{"formula": "indium orthoarsenate", "sg": "Cmcm, #63", "case": "neutral arsenic vacancy, 36-atom cell, from the pure elements", "xc": "r2SCAN", "E_f [eV]": 8.7}
{"formula": "Mo₂STe₃", "sg": "C2/m, #12", "case": "isolated sheet, 4 layers", "xc": "r2SCAN+rVV10", "E_vac − E_CBM [eV]": 3.9}
{"formula": "thorium disulphide(311) surface", "sg": "Fm3̄m, #225", "case": "11.9 Å film", "xc": "HSE06", "theoretical electronic band gap [eV]": 3.0}
{"formula": "InCuGa2O4", "sg": "P-1", "case": "N substituting for O (site 2 of 4), 1 in 16", "xc": "r2SCAN", "energy of substitution [eV]": 3.6}
{"formula": "zinc hafnium tin oxide (Zn₄HfSnO₈)", "sg": "P2/m, #10", "case": "neutral oxygen vacancy (next to 2 Hf and 2 Zn), 28-atom cell, from the pure elements", "xc": "LDA", "remark": "doubtful: it includes the strain energy of another functional's geometry", "E_f [eV]": 6.0}
{"formula": "gallium aluminum nitride (Ga₃Al₂N₅)", "sg": "Imm2, #44", "xc": "HSE06", "theoretical widest DOS gap near the Fermi level EF [eV]": 3.891, "theoretical gap between the highest occupied and lowest unoccupied levels [eV]": 3.891, "measured": "Al0.4Ga0.6N (alloy, wurtzite, P63mc): band gap = 4.22 eV (film, 295 K, optical transmission)"}
{"formula": "In2Ga4P5As", "sg": "R3", "xc": "r2SCAN", "cell length a [Å]": 6.885, "unit cell dimension c [Å]": 19.64}
{"formula": "HfIrAl5", "sg": "P4/mmm", "case": "Ta substituting for Hf, 1 in 4", "xc": "r2SCAN+SOC", "energy of substitution [eV]": 1.2}
{"formula": "Ti6CuGa2", "sg": "P-62m", "xc": "BEEF-vdW", "D(E) averaged from about 0.4 eV below to about 0.4 eV above EF [states/eV per atom]": 1.203}
{"formula": "Al₂PAs", "sg": "C2/m, #12", "case": "neutral aluminum vacancy (next to 2 Al, 2 As and 4 P), 32-atom cell", "xc": "LDA", "remark": "doubtful", "D(E) averaged from about 0.4 eV below to about 0.4 eV above EF [states/eV per atom]": 0.343}
{"formula": "CdAt2", "sg": "R-3m", "case": "sheet, 2 layers", "xc": "MGGAC", "electron effective mass [m₀]": 0.41}
{"formula": "hafnium vanadium antimonide (Hf₆VSb₂)", "sg": "P31m, #157", "xc": "optB88-vdW", "D(E) averaged from about 0.4 eV below to about 0.4 eV above EF [states/eV per atom]": 0.786}
{"formula": "Hf₂N₂O(010) surface", "sg": "P2₁/m, #11", "case": "5.1 Å film", "xc": "HISS", "remark": "doubtful: it includes the strain energy of another functional's geometry", "surface energy γ [J m⁻²]": 2.3}
{"formula": "bismuth aluminum oxide (BiAlO₃)", "sg": "Pcca, #54", "case": "(001)-oriented surface, 9.8 Å film", "xc": "HISS+SOC", "theoretical lowest direct bandgap [eV]": 3.157}
{"formula": "V13Pd3", "sg": "Amm2", "case": "neutral V vacancy (site 2 of 7), 32-atom cell", "xc": "r2SCAN", "D(E) averaged from about 0.4 eV below to about 0.4 eV above EF [states/eV per atom]": 1.016}
{"formula": "Ta-Zn-Al compound TaZnAl₂", "sg": "P4/mmm, #123", "case": "tin at the tantalum position, 1 in 8", "xc": "r2SCAN", "energy of substitution [eV]": 2.6}